How well do first-principles methods describe Pd13Te3 (Fd-3m)?

Volume. Calculations give 16.34 Å³/atom with r2SCAN meta-GGA. Experiment gives 15.88 Å³/atom (diffraction).

Lattice constant a. Calculations give 12.79 Å with r2SCAN meta-GGA. In the lab it is 12.668 Å (diffraction).